Computed values

r2SCAN gives the (010) surface of CoSb2 (space group P21/c) an electron work function of 4.65 eV. r2SCAN gives Sc7Pd40AlSn8 (space group I4/mmm, no. 139) a density ρ of 9.66 g/cm^3, an E_compound − E_competing phases of 22 meV atom⁻¹, an E_coh per atom of 4.65 eV/atom and a DOS at EF of 0.22 per eV per atom. r2SCAN+D4 gives W4SbAs2Se8 (space group P-1, no. 2) a bulk modulus B0 of 38 GPa. r2SCAN+rVV10 predicts that the (011) surface of MoCd7As16 (space group I222, no. 23) has a surface energy γ of 0.63 J/m^2. r2SCAN predicts that the (100) surface of YOF (space group Pnma) has an ionization energy of 6.47 eV. r2SCAN+U predicts that alpha-MnMoO4 has a volume of 14.4 Å^3/atom. Experiment gives it a volume of 14.23 Å³/atom (diffraction). r2SCAN gives V4Au2C3 (space group P-3m1, no. 164) a net magnetic moment μ of 0.00 μB per atom. HSE06 gives Rb2P3 (space group Fmmm, no. 69) a calculated band gap Eg of 1.36 eV.